Simulation summary

beta-AuTi3 by OFR2 -> lattice constant a 5.056 Å [experiment: a = 5.089 Å (A15)]
corundum-type O3V2 by r²SCAN+D4 -> lattice constant a 4.943 Å, lattice constant c 13.933 Å [experiment: a = 4.952, c = 14.003 Å (corundum, single crystal, metallic phase)]
A15 Zr3Au (Pm-3n) by revPBE+D3 -> lattice constant a 5.422 Å [experiment: a = 5.486 Å (diffraction)]
rock-salt CsH (Fm-3m) by revPBE+D3 -> lattice constant a 6.406 Å [experiment: a = 6.389 Å (rock-salt)]
PbCl2-type S2Th (Pnma) by optB88-vdW -> lattice constant a 7.297 Å, lattice constant b 4.292 Å, lattice constant c 8.674 Å [experiment: a = 7.267, b = 4.273, c = 8.615 Å (diffraction, on the paper's own axes)]
monoclinic CuF2 (P21/c) by r²SCAN-L -> lattice constant a 3.399 Å, lattice constant b 4.520 Å, lattice constant c 5.322 Å, cell angle β 120.76 degrees [experiment: a = 3.302, b = 4.56, c = 5.352 Å (295 K, powder X-ray diffraction, on the paper's own axes)]
Li2ZnGe (F-43m) by HSEsol -> lattice constant a 6.061 Å [experiment: a = 6.114 Å (cubic, single crystal, 173 K, single-crystal X-ray diffraction)]
monoclinic B2S3 (P2_1/c) by vdW-DF2 -> lattice constant a 4.164 Å, lattice constant b 10.910 Å, lattice constant c 18.973 Å, cell angle β 96.71 degrees
cubic O2Zr by HSEsol -> lattice constant a 5.038 Å [experiment: a = 5.07 Å (fluorite)]
Cd2Re2O7 (Fd-3m) by r²SCAN+D4 -> lattice constant a 10.232 Å [experiment: a = 10.226 Å (Ca2Nb2O7 type, 298 K)]
Heusler Pd2SnTi by OFR2 -> lattice constant a 6.386 Å [experiment: a = 6.335 Å (cubic MnCu2Al-type full Heusler, 300 K, powder XRD)]
H-phase CSTi2 by rev-vdW-DF2 -> lattice constant a 3.188 Å, lattice constant c 11.214 Å [experiment: a = 3.209, c = 11.21 Å (Ti4C2S2 type, 298 K)]